Simulation summary

- CaLaY2Te4 (#10): DFT (PBEsol) Debye temperature (elastic) 229.4 K
- gamma-selenium dioxide, -3% (001) biaxial strain: r2SCAN+D3(BJ) distance from O to its farthest first-shell neighbor 1.799 Å, strain perpendicular to the (001) plane 3.433 %
- Fe3Ge (Pm-3m), +3% biaxial strain in the (001) plane: DFT (PBEsol) near-Fermi-level density of states (DOS, window half-width ≈ 0.2 eV) 0.803 states/eV per atom, Fermi-surface average of vF 2.312 10⁵ m/s, spin polarization P close to the Fermi level -63.76 %, largest atomic spin magnetic moment 2.299 μB, strain energy per atom 7.078 meV atom⁻¹, mean in-plane stress σ∥ (positive = tensile) 2.597 GPa [expt.: unstrained Fe3Ge (Pm-3m): ordered moment = 2.2 μB (for Fe, magnetization and Mossbauer spectroscopy)]
- wurtz-stannite AgCd2GaS4, -3.6% uniaxial strain parallel to [001]: DFT (PBEsol) harmonic mean of the directional hole effective masses 0.392 mₑ, strain energy per atom 7.194 meV atom⁻¹, uniaxial tensile stress (negative in compression) -2.603 GPa